ordered Sn0.25Ge0.75Te [Pmmm] by DFT-PBEsol → cell volume per atom 27.0 A^3/atom
CrPt2 [Cm] by MACE-MPA-0 (machine-learned potential) → cell volume per atom 14.8 A^3/atom
PdRh3Ni4As2P2 [P1] by SevenNet-l3i5 (machine-learned potential) → cell volume per atom 13.0 A^3/atom
MnAg3Zn4 [P4/mmm] by DFT-PBEsol → cell volume per atom 14.6 A^3/atom
Li2HgSiS2Se2 [Fmm2] by BEEF-vdW → cell volume per atom 23.0 A^3/atom
C17H13F3O5S [P-1], at 1 GPa by r2SCAN+D3(BJ) → cell volume per atom 9.4 A^3/atom; vs experiment: C17H13F3O5S (P-1) at ambient pressure: volume 10.85 Å³/atom (273 K, diffraction)
Rb4PtAs2 [R-3m] by vdW-DF3-opt2 → cell volume per atom 39.0 A^3/atom
NbAu7 [Fm-3m] by HISS → cell volume per atom 17.6 A^3/atom
Ni2AuCuSn4 [P-3m1] by DFT-PBEsol → cell volume per atom 18.3 A^3/atom
Nb2CoAl4 [Cm], AFM, alternating (001) planes by DFT-PBEsol → cell volume per atom 15.1 A^3/atom
CdGa4Bi4Se [R3m], under 2 GPa pressure by DFT-r2SCAN → cell volume per atom 30.2 A^3/atom
Nb2CrMn3Co6 [C2/m] by DFT-r2SCAN → cell volume per atom 12.7 A^3/atom
In2B2As3P [Fmm2] by DFT-PBEsol → cell volume per atom 19.4 A^3/atom
GaAl7P2As6 [Pm], +2% biaxial strain in the (100) plane by DFT-r2SCAN → cell volume per atom 22.8 A^3/atom
MgZr2N [C2/m] by DFT-r2SCAN → cell volume per atom 18.0 A^3/atom
C12H12S4 [P21/c], at 3 GPa by MACE-MPA-0+D3(BJ) (machine-learned potential) → cell volume per atom 9.3 A^3/atom; vs experiment: C12H12S4 (P21/c) at ambient pressure: volume 10.66 Å³/atom (296 K, diffraction)